Formula; Space group; Case; Theory; Remark; Result; measured
NiPd5Te6; P-3m1, No. 164; -2.25% axial strain in the [0001] direction; PBE; -; volume 21.3 Å³/atom; -
Cu2Ni3Sn2; Cm, No. 8; -; PBE; -; volume 15.4 Å³/atom; -
AsFe2I; P-6m2, No. 187; -; PET-OMat-S (machine-learned potential); -; formation energy 0.18 eV/atom; -
TaVO5; P2/m; at 10 GPa; vdW-DF-cx; -; volume 11.1 Å³/atom; TaVO5 (Pnma) at ambient pressure: volume 16.19 Å³/atom (diffraction)
Hf2O12Si2SnZr; C2, No. 5; -2% axial strain in the [010] direction; LDA; -; "longest distance from Sn to its first shell of neighbours 1.917 Å; mean transverse strain 0.909 %"; -
GeN8Si5; Pm, No. 6; (001) in-plane biaxial strain of +1.5%; GFN1-xTB (tight binding); -; volume 11.8 Å³/atom; -
Hf2Se6Zr; -; isolated sheet, strained +3% along both in-plane axes; PBE0@PBE; -; ionization potential 6.55 eV; -
Hf3O8Zr; P2/m, No. 10; 3 GPa; LAK; doubtful; electron effective mass 1.04 m_e; -
C7Ta4Ti2W; Cm, No. 8; (001) in-plane biaxial strain of -2.4%; PBE; -; volume 10.5 Å³/atom; -
Al2AsP; P-4m2, No. 115; -; PBEsol; -; calculated smallest direct gap 1.364 eV; -
KCuCrN2; P-4m2; -; LAK; -; magnetic moment 0.40 μB/atom; -
BiSe2Tl; R-3m, No. 166; (0001) in-plane biaxial strain of +1%; PBEsol; -; "energy relative to the unstrained cell 1.089 meV/atom; mean in-plane stress, positive in tension 0.646 GPa"; -
wurtzite InSb; -; (0001) in-plane biaxial strain of +1%; PET-OMAD-S (machine-learned potential); -; volume 35.1 Å³/atom; unstrained InSb (F-43m): volume 33.98 Å³/atom (diffraction)
siderite (FeCO3); R-3c; spins alternating (0001) planes; r2SCAN; doubtful: it includes the strain energy of another functional's geometry; energy relative to the ferromagnetic start 40.39 meV per Fe atom; -
InN4Y3; R-3m, No. 166; -; WC; -; formation energy -1.59 eV/atom; -
L10 NiPt; P4/mmm, No. 123; -; PBE; -; "density 15.74 g/cm³; mean distance to the nearest neighbour 2.641 Å; lattice constant a 2.718 Å; lattice constant c 3.624 Å; mean distance from the Pt site to its 12 nearest neighbours 2.667 Å"; -